DFT results

hexagonal Ru2Co3Cu5 (P-6m2) / PBE / average DOS within approximately ±0.2 eV of the Fermi level 0.840 states/eV per atom / spin polarisation of the electronic states near the Fermi level -15.74 % / highest spin moment of any atom 1.386 μ_B
tetragonal ZrO2 (P42/nmc) / r2SCAN / static dielectric constant κ 56.5; vs experiment: static permittivity = 26 (tetragonal, ceramic, 298 K, at 100 kHz)
perovskite RbCoF3 / PBE / highest spin moment of any atom 2.576 μ_B; vs experiment: RbCoF3 (phase not stated): ordered moment = 3 μB (for Co, 4.2 K)
cubic LaAlO3, uniaxially strained by -0.8% along [111] / r2SCAN / cell parameter a 3.778 angstrom / density 6.589 g cm⁻³ / mean distance to the closest neighbouring atom 2.044 angstrom / distance from aluminum to the closest atom in its first coordination shell 1.889 angstrom / largest Al–ligand distance in the first coordination shell 1.889 angstrom / average transverse strain 0.150 %; vs experiment: unstrained LaAlO3 (E2_1 (perovskite type), Pm-3m): a = 3.79 Å (listed as cubic, diffraction); unstrained LaAlO3 (rhombohedral perovskite, R-3c): density = 6.51 g/cm³
tetragonal In4Te (P-421c) / PBEsol (remark: doubtful) / mean distance to the closest neighbouring atom 3.010 angstrom / cell length c 6.149 angstrom
monoclinic Pb3Nb2O8 (C2) / r2SCAN / formation energy -2.18 eV per atom
orthorhombic HfGe2SiO8 (Pmmm) / PBE0@PBE / theoretical lowest direct band-gap energy E_dir 4.003 eV
rhombohedral GaAl6As5Sb2 (R3m) / PET-OMat-S (machine-learned potential) / formation energy -0.34 eV per atom
Ti2GeSi3 (C2) / r2SCAN / formation energy -0.47 eV per atom
cubic Ca2ZrFeO6 (Fm-3m) / PBE / formation energy -2.55 eV per atom
InS (C2/m) / PBE+D3 (remark: doubtful: it relaxed to a cell whose proportions differ from the given one's by over 8%) / theoretical lowest direct band-gap energy E_dir 1.639 eV; vs experiment: InS (β, orthorhombic): smallest direct gap = 2.58 eV
orthorhombic Ta2O5 (Cmmm), uniaxially strained by +3% along [100] / PBEsol / cell volume per atom 14.0 Å3/atom; vs experiment: unstrained Ta2O5 (Pmmm): volume = 12.73 Å³/atom (diffraction)
klockmannite CuSe, uniaxially strained by +2% along [0001] / PET-OMAD-S (machine-learned potential) / cell volume per atom 19.7 Å3/atom; vs experiment: unstrained CuSe (P63/mmc): volume = 19.31 Å³/atom (diffraction)
cubic CoSe2 / PBEsol / theoretical bandgap 0.00 eV; vs experiment: band gap = 0 eV (a metal, no gap)
KSr2AsBr2 (P-6m2), on the lattice of KSr2AsI2 / GW (G₀W₀@LDA) / theoretical bandgap 0.81 eV
orthorhombic Y2NBr3 (Ibam), under 4.5 GPa pressure / r2SCAN / theoretical bandgap 3.46 eV
NiAs-type TiTe (P63/mmc) / r2SCAN / average DOS within approximately ±0.2 eV of the Fermi level 0.674 states/eV per atom
trigonal CsRbSnF6 (P3m1) / optB88-vdW / effective mass of electrons 0.67 m0
rhombohedral Na4LiF5 (R-3m) / SevenNet-l3i5 (machine-learned potential) / lowest optical phonon frequency at Γ (imaginary shown as negative) 75.61 1/cm
3R-AgInO2, -2.4% (10-10) biaxial strain / PBEsol (remark: without LO-TO splitting) / highest Γ-point phonon frequency 639 1/cm; vs experiment: unstrained AgInO2 (3-layer polytype, R-3m): highest zone-centre phonon = 614 cm⁻¹ (powder, Raman)
trigonal AuCuSn2 (P-3m1), +2% (0001) biaxial strain / PBEsol / ε⊥ (normal to the (0001) plane) -1.202 %
InPbS (R-3m) / LDA / cell volume per atom 27.1 Å3/atom
zinc-blende MgSe (F-43m) / PBEsol / cell volume per atom 26.2 Å3/atom
BaSrGe2S6 (P-6m2) / MACE-MPA-0 (machine-learned potential) (remark: without LO-TO splitting) / highest Γ-point phonon frequency 303 1/cm
AgP2BiTe6, sheet / r2SCAN (remark: doubtful) / ionization potential 5.50 eV
rock-salt RbF, -3% (110) biaxial strain / PBEsol / theoretical lowest direct band-gap energy E_dir 5.529 eV; vs experiment: unstrained RbF (rock salt, Fm-3m): band gap = 10.3 eV (mostly low-temperature values)
γ-CuBr (F-43m) / PBE0 / theoretical lowest direct band-gap energy E_dir 2.890 eV; vs experiment: band gap = 3.1 eV (zincblende, low-temperature data where available)
TaCrN2 (P-6) / MACE-MPA-0 (machine-learned potential) / formation energy -0.55 eV per atom
cubic MgZnO2 (Fd-3m) / PBEsol / energy relative to the R-3m ordering 0.256 meV/atom
monoclinic HfTi3VN5 (Cm) / r2SCAN / average DOS within approximately ±0.2 eV of the Fermi level 0.384 states/eV per atom
orthorhombic RbNbSe3 (Amm2) / SevenNet-l3i5 (machine-learned potential) / G_Hill 12.03 GPa / polycrystalline Young's modulus (Hill) 33.10 GPa / νH 0.375 / longitudinal sound speed in the polycrystalline material 3.536 km/s / transverse acoustic velocity vT in polycrystalline form 1.580 km/s / Debye characteristic temperature from elastic data 173.5 K
trigonal MgCo2O3 (P3m1), under 16 GPa pressure / PBEsol (remark: doubtful) / average DOS within approximately ±0.2 eV of the Fermi level 0.620 states/eV per atom / spin polarisation of the electronic states near the Fermi level -23.99 %